crystal & symmetry & case & experimental value & functional & remark & result \\
\hline
triclinic Sc$_{3}$In$_{3}$Sb$_{2}$Se$_{4}$ & P$\bar{1}$ & - & - & DFT (PBEsol) & - & volume 25.1 A^3/atom \\
trigonal ordered Cd$_{0.5}$Zn$_{0.5}$Se$_{0.875}$Te$_{0.125}$ & P3m1 & [11$\bar{2}$0], [0001] shear strain component = +2.25% & - & DFT (r2SCAN) & - & calculated direct band gap 0.286 eV \\
orthorhombic SiO$_{2}$ & P2$_{1}$2$_{1}$2$_{1}$ & (010)-plane biaxial strain: +2% & unstrained SiO2 (phase not stated): band gap = 9.0 eV (indirect) & GLLB-SC & - & calculated bandgap energy 9.96 eV \\
cubic Ba$_{6}$SnO$_{8}$ & Fm$\bar{3}$m & - & - & N12 & doubtful & directionally averaged hole effective mass (harmonic mean) 1.172 m0 \\
anatase TiO$_{2}$ & - & uniaxial strain ∥ [100]: -1.5% & - & DFT (PBEsol) & - & median optical transition energy 5.424 eV; energy difference ΔE with respect to the unstrained lattice 1.987 meV per atom; uniaxial stress (tension positive) -3.564 GPa \\
Ba2Pt4CuGe3 & P-4m2 & - & - & MS2 & doubtful: it includes the strain energy of another functional's geometry & ΔH$_{f}$ -0.63 eV atom⁻¹ \\
Hf2SnSe4Te2 & C2/m & on the lattice of Hf2TiSe4Te2 & - & HSE06+D3(BJ) & - & DOS near E$_{F}$ (about ±0.2 eV) 0.135 states/eV per atom \\
tetragonal Cu$_{3}$GeTe$_{4}$ & I$\bar{4}$2m & - & - & DFT (r2SCAN) & - & unit cell dimension a 5.932 angstrom; c-axis length 11.90 angstrom; density 6.137 g/cc; avg. NN distance r$_{NN}$ 2.557 angstrom \\
tetragonal MoPt$_{7}$ & I4/mmm & - & - & MACE-MPA-0 (machine-learned potential) & - & ΔH$_{f}$ -0.17 eV atom⁻¹ \\
hexagonal NaNbS$_{2}$ & P$\bar{6}$m2 & -3% biaxial strain in (0001), no Poisson relaxation & - & HLE17 & - & average electron effective mass 0.63 m0 \\
orthorhombic AlB$_{4}$Sb$_{3}$P$_{2}$ & Fmm2 & - & - & rev-vdW-DF2 & - & volume 19.8 A^3/atom \\
NiLi2CuO4 & P2/m & - & - & DFT (r2SCAN) & - & density 4.858 g/cc; avg. NN distance r$_{NN}$ 1.968 angstrom; unit cell dimension a 4.861 angstrom; lattice parameter b 2.870 angstrom; c-axis length 4.905 angstrom; lattice parameter β (conventional cell) 91.43 ° \\
chalcopyrite AgGaS$_{2}$ & I$\bar{4}$2d & (110)-plane biaxial strain: -1.6% & unstrained AgGaS2 (I-42d): volume = 21.15 Å³/atom (diffraction) & PET-OMat-S (machine-learned potential) & - & volume 21.7 A^3/atom \\
orthorhombic ordered Sc$_{3}$Cu$_{2}$Al$_{0.5}$In$_{0.5}$ & Pmmm & - & - & PET-OMat-S (machine-learned potential) & - & total-energy difference E − E(ordered I4/mmm) -3.232 meV per atom \\
TaIr2Al5 & I4/mmm & - & - & PET-OMat-S (machine-learned potential) & - & B$_{0}$ 155 GPa \\
AuCd5Ga4 & R-3m & - & - & DFT (PBEsol) & - & volume 19.4 A^3/atom \\
trigonal Mg$_{2}$SiO$_{4}$ & P$\bar{3}$m1 & - & Mg2SiO4 (forsterite, Pnma): band gap = 8.7 eV (300 K, normal-incidence specular reflectance) & TPSSh & - & calculated direct band gap 6.007 eV; median optical transition energy 13.65 eV \\
monoclinic AgCuZn$_{4}$ & C2/m & - & - & hybrid DFT (HSE06) & doubtful: it relaxed to a cell whose proportions differ from the given one's by over 8% & DOS near E$_{F}$ (about ±0.2 eV) 0.186 states/eV per atom \\
cubic SiCl$_{4}$ & I$\bar{4}$3m & pressurized to 1.5 GPa & - & DD-r2SCANH & doubtful: the result may owe much to the strain of another method's geometry & reflectance at 589 nm 4.911 %; index of refraction at 589 nm 1.569; index of refraction at 193 nm 1.677 \\
monoclinic ordered Sr$_{0.5}$Ca$_{0.5}$Sb$_{2}$O$_{4}$ & Cm & - & - & MACE-MPA-0+D3(BJ) (machine-learned potential) & - & B$_{0}$ 36 GPa \\
CaLaAlSn & Amm2 & on the lattice of CaLaGaSn & - & DFT (LDA) & - & DOS near E$_{F}$ (about ±0.2 eV) 0.562 states/eV per atom; average Fermi velocity 3.085 10⁵ m/s \\
cubic ordered Cd$_{0.75}$Zn$_{0.25}$Te & P$\bar{4}$3m & - & - & SCAN & - & average electron effective mass 0.08 m0 \\
Zr2Ru3PtSi2Ge & Amm2 & - & - & hybrid DFT (HSE06) & - & calculated bandgap energy 0.00 eV \\
tetragonal K$_{3}$SiBr$_{7}$ & P4/mbm & - & - & DFT (r2SCAN) & - & ΔH$_{f}$ -1.48 eV atom⁻¹ \\
orthorhombic C$_{4}$H$_{6}$I$_{2}$N$_{2}$Zn & Cmcm & pressurized to 4 GPa & C4H6I2N2Zn (Cmcm) at ambient pressure: volume = 17.37 Å³/atom (220 K, diffraction) & MACE-MPA-0+D3(BJ) (machine-learned potential) & - & volume 13.8 A^3/atom \\
A15 Nb$_{3}$Si & - & (001)-plane biaxial strain: -2.25% & - & hybrid DFT (HSE06) & - & DOS near E$_{F}$ (about ±0.2 eV) 0.676 states/eV per atom \\
trigonal Hf$_{6}$CO$_{2}$ & P$\bar{3}$1m & - & - & hybrid DFT (HSE06) & - & DOS near E$_{F}$ (about ±0.2 eV) 0.542 states/eV per atom; shear modulus (VRH average) 77.31 GPa; Young's modulus (Voigt–Reuss–Hill average) 202.7 GPa; c$_{11}$ 305.5 GPa; c$_{12}$ 118.5 GPa; c$_{13}$ 110.4 GPa \\
tetragonal MnCo$_{2}$Mg$_{3}$ & P4/mmm & - & - & hybrid DFT (HSE06) & - & DOS near E$_{F}$ (about ±0.2 eV) 0.306 states/eV per atom; spin polarisation in the vicinity of the Fermi level -20.17 %; c$_{33}$ 98.56 GPa; c$_{44}$ 35.11 GPa; maximum local spin moment 4.526 μB \\
rhombohedral SnCd$_{4}$Se$_{4}$Te & R3m & (0001)-plane biaxial strain: +0.8% & - & PET-MAD-S 1.6 (machine-learned potential) & - & energy difference ΔE with respect to the unstrained lattice 0.940 meV per atom; mean biaxial stress (tension positive) 0.758 GPa \\
KLi2LaI6 & R3 & - & - & MACE-MPA-0 (machine-learned potential) & - & volume 40.1 A^3/atom \\
tetragonal Ta$_{2}$MnFeIr$_{2}$Al$_{2}$ & P$\bar{4}$m2 & - & - & DFT (PBEsol) & - & volume 13.9 A^3/atom \\
C6H4BBrO2 & C2/c & -1.5% biaxial strain in the (001) plane & - & r2SCAN+D3(BJ) & - & average electron effective mass 1.49 m0 \\